Within PBE, Hf_Fe in ferrite (Fe) (3.12% Hf-doped) is found to have a lattice constant a of 2.866 Å, a mean distance from the doped site to its 8 nearest neighbours of 2.569 Å and a change in volume per atom of 2.515 %.
Neutral Li_i in monoclinic ordered Zr0.25Ti0.75O2 (space group Cm, monoclinic) (36-atom simulation cell, with respect to the elemental phases) was studied in MACE-MPA-0+D3(BJ) (machine-learned potential), where its defect formation energy equals -1.87 eV.
Within AM05, a 2D slab of Pt3S2Se4 (remark: doubtful: the run may have ended in a false, metastable or unconverged electronic or spin state) is found to have a density of states within about 0.4 eV of the Fermi level of 0.969 states/eV per atom.
Within MS2, a neutral Mn vacancy in CaMnCoP2 (space group I-4m2) (25-atom cell, from the pure elements) (remark: doubtful: it includes the strain energy of another functional's geometry) is found to have a defect formation energy of 0.81 eV.
A (0001) film of Ag (about 7 Å thick, with Pd for the outermost Ag) was studied in r2SCAN+SOC, where its work function equals 5.26 eV.
Within PBEsol, neutral C_i in C15 Laves phase BaRh2 (in the barium-rich limit, using a cell of 24 atoms) (remark: doubtful) is found to have a defect formation energy of -1.06 eV.
Neutral O_i in tetragonal HfZr2TiO8 (space group P-42m, tetragonal) (periodic cell with 24 atoms) was studied in r2SCAN0, where its computed widest gap near the Fermi level equals 5.854 eV and its computed gap between filled and empty levels equals 5.854 eV.
The (110) face of tetragonal Mn2CoPd (space group P4/mmm, tetragonal) (6.2 Å thick) was studied in r²SCAN (remark: doubtful: it includes the strain energy of another functional's geometry), where its surface energy equals 2.08 J/m².
Within PBEsol, Ti5Te2Se2 (space group C2/m) is found to have a lattice constant a of 13.78 Å, a lattice constant b of 3.539 Å, a lattice constant c of 9.548 Å, a density of 6.366 g/cm³, a mean distance to the nearest neighbour of 2.616 Å and a β of the conventional cell of 133.0 °.
orthorhombic Pd4Co2Si3 (space group Amm2, orthorhombic) was studied in PBEsol, where its density of states within about 0.2 eV of the Fermi level equals 0.602 states/eV per atom, its spin polarisation near the Fermi level equals -19.43 % and its largest spin moment on one atom equals 0.368 μB.
monoclinic BiSb3Se2Te4 (space group Cm, monoclinic) was studied in PBE+D4, where its energy of formation equals -0.21 eV per atom.
Within PBEsol, Ru2TeSe3 (space group P21) is found to have a bulk modulus of 150 GPa.
The (11-20) face of rhombohedral ordered CdS0.5Te0.5 (space group R3m, rhombohedral) (8.9 Å thick) was studied in PBE0@PBE, where its computed band gap equals 2.75 eV.
The (110) surface of SnGe (space group F-43m) (4.4 Å film, hydrogen-capped) was studied in PBE, where its ionization potential equals 4.94 eV.
Within PBE+D3(BJ), neutral Vac_Te in trigonal HfTe2 (space group P-3m1, trigonal) (periodic cell with 27 atoms) is found to have a density of states within about 0.4 eV of the Fermi level of 0.371 states/eV per atom.
The (010) face of orthorhombic CoPtNi (space group Imm2, orthorhombic) (3.6 Å thick) was studied in vdW-DF-cx, where its density of states within about 0.2 eV of the Fermi level equals 1.652 states/eV per atom, its spin polarisation near the Fermi level equals -77.74 % and its largest spin moment on one atom equals 1.967 μB.
Within HSE06, a neutral S vacancy (site 4 of 4) in InGa3S4 (space group P3m1) (32-atom cell) is found to have a computed widest gap near the Fermi level of 1.341 eV and a computed gap between filled and empty levels of 1.341 eV.
Within PBE, Ga_C in orthorhombic LiC (space group Immm, orthorhombic) (1 of 16 replaced) is found to have a lattice constant a of 3.688 Å, a lattice constant b of 4.931 Å, a lattice constant c of 5.410 Å and a change in volume per atom of 4.707 %.
Within r²SCAN, the (111) face of antifluorite Rh2P (19.0 Å thick) is found to have a work function of 4.62 eV.
α-Si3N4 (space group P31c) was studied in r²SCAN (remark: doubtful: it includes the strain energy of another functional's geometry), where its energy of formation equals -1.33 eV per atom. Measurements on it find a formation enthalpy of -828.9 kJ/mol (α).
P_Si (site 1 of 4) in rhombohedral ordered Sn0.3Ge0.3Si0.4 (space group R3m, rhombohedral) (8.33% P-doped) was studied in r²SCAN (remark: doubtful), where its density of states within about 0.4 eV of the Fermi level equals 0.150 states/eV per atom.
In2S3 (space group R-3m) was studied in PBE+D3(BJ), where its volume equals 22.1 Å³ per atom. In experiments on In2S3 (R-3c), the volume is 21.83 Å³/atom (diffraction).
Al2AsSb (space group R3m) was studied in r2SCAN+rVV10, where its computed band gap equals 0.86 eV.
A neutral As vacancy in In4P3As (space group Amm2) (32-atom cell, from the pure elements) was studied in PET-MAD-S 1.6 (machine-learned potential), where its defect formation energy equals 2.54 eV.
Within HSE06@PBE, Ge substituting for Si (site 2 of 4) in SiO2 (space group P1) (1 in 8) is found to have a computed widest gap near the Fermi level of 6.813 eV and a computed gap between filled and empty levels of 6.813 eV. In experiments on undoped SiO2 (phase not stated), the band gap is 9.0 eV (indirect).
The (10-10) face of rhombohedral Ni3C (6.5 Å thick) was studied in r²SCAN (remark: doubtful), where its density of states within about 0.2 eV of the Fermi level equals 0.540 states/eV per atom.
The (100) face of monoclinic RuPdGe2 (space group P21, monoclinic) (9.8 Å thick) was studied in PBE, where its mean distance to the nearest neighbour equals 2.528 Å, its distance between the film's outermost nuclei equals 8.043 Å and its shortest distance between two atoms equals 2.500 Å.
tetragonal MnPdNiAl (space group P4mm, tetragonal) was studied in PBE, where its longitudinal speed of sound in a polycrystal equals 5.094 km/s, its transverse speed of sound in a polycrystal equals 2.244 km/s and its elastic Debye temperature equals 316.2 K.
Within revPBE, the (001) face of tetragonal HfCuGe (space group I4/mmm, tetragonal) (13.3 Å thick) is found to have a density of states within about 0.2 eV of the Fermi level of 0.418 states/eV per atom.
Within r²SCAN, the (100) face of tetragonal AgNiIn (space group I4mm, tetragonal) (4.7 Å thick) is found to have a surface energy of 1.27 J/m².
cubic Na2ZnHgH6 (space group Fm-3m, cubic) was studied in WC, where its density of states within about 0.4 eV of the Fermi level equals 0.097 states/eV per atom, its shear modulus (Hill average) equals 19.60 GPa, its Young's modulus (Hill average) equals 52.32 GPa and its highest zone-centre vibration of the computed cell equals 1371 cm⁻¹.
Within PBEsol, the (110) face of orthorhombic Fe2PtNi (space group Pmmm, orthorhombic) (6.4 Å thick) is found to have a density of states within about 0.2 eV of the Fermi level of 0.862 states/eV per atom, a spin polarisation near the Fermi level of -66.86 % and a largest spin moment on one atom of 2.854 μB.